Computed values

At the LDA+U level, 2H-barium manganite (space group P63/mmc) (remark: not the ground state) shows a magnetization M of 0.60 Bohr magnetons per atom.
At the PET-OMat-S (machine-learned potential) level, a (100)-oriented surface of Ru5Ni (space group Pmn21) (5.4 Å film) shows a surface energy γ of 2.96 J/m2.
At the DFT-PBEsol level, HfTiGe2Si2 (space group F222) shows a density of states within about 0.4 eV of the Fermi energy of 0.352 states/eV per atom.
According to DFT-HSE06, a (010)-cut slab of RuTe2 (ruthenium ditelluride) (about 13 Å thick, with S for the outermost Te) has an electron affinity χ of 4.64 eV.
According to PBEsol+D3(BJ), a neutral As-on-Ga antisite (As_{Ga}) in TlGaPAs (space group R3m) (28-atom cell) has a calculated ε(lowest unoccupied) − ε(highest occupied) of 0.000 eV.
According to SevenNet-l3i5 (machine-learned potential), a substitutional Te impurity at the Sb site (Te_{Sb}) (next to 2 Al and 2 Ga) in ordered Ga0.75Al0.25Sb (space group Pmm2) (1 in 16) has a substitution energy of -0.20 eV.
According to DFT (LDA), a 2D form of monoclinic indium monoselenide (1 layer) has a cleavage energy E_cl of 0.36 J/m2.
According to DFT (LDA), MoVS2Se2 (space group P3m1) has a density of states within about 0.4 eV of the Fermi energy of 0.334 states/eV per atom, a spin polarization near the Fermi level of -15.30 % and a maximum site-projected spin moment of 0.831 Bohr magnetons.
According to HSE03, InAlP2 (space group Pmc21) has a calculated energy band gap of 2.05 eV. In experiments on Al0.5In0.5P (alloy, F-43m), the smallest direct gap is 2.61 eV (film, 6e+17 carriers per cm³, p-type cladding layer in laser structure, photoreflectance).
At the DFT-PBEsol level, a (101)-oriented surface of Ba3Sc2O6 (space group I4/mmm) (8.1 Å film) shows a surface energy γ of 0.74 J/m2.
According to DFT-r2SCAN, a (001)-oriented surface of Nb2W3Mo2 (space group C2/m) (14.0 Å film) (remark: doubtful: it includes the strain energy of another functional's geometry) has a surface energy γ of 3.79 J/m2.
At the DFT-PBEsol level, W (tungsten) (space group Im-3m) shows a V/N of 15.7 Å^3/atom. Experimentally, it has a volume of 15.85 Å³/atom (298 K, diffraction).
At the PET-OMat-S (machine-learned potential) level, RhCo4 (space group I4/m) shows a V/N of 11.7 Å^3/atom.
At the DFT-PBE level, a substitutional In impurity at the Ge site (In_{Ge}) in LaMn2Ge2 (space group I4/mmm) (1 in 10) shows a density of states within about 0.4 eV of the Fermi energy of 0.698 states/eV per atom, a spin polarization near the Fermi level of -23.84 %, a total spin magnetic moment of the cell of 21.29 Bohr magnetons and a maximum site-projected spin moment of 2.615 Bohr magnetons.
According to DFT-PBEsol, YTaSi2 (space group Pmc21) has a formation energy from the elements of -0.61 eV per atom.
According to DFT-PBEsol, a (010)-oriented surface of AuCdSn8 (space group C222) (17.7 Å film) has a mean nearest-neighbour distance of 2.855 Å, a geometric slab thickness excluding atomic radii of 14.63 Å and a minimum atomic pair distance r_min of 2.766 Å.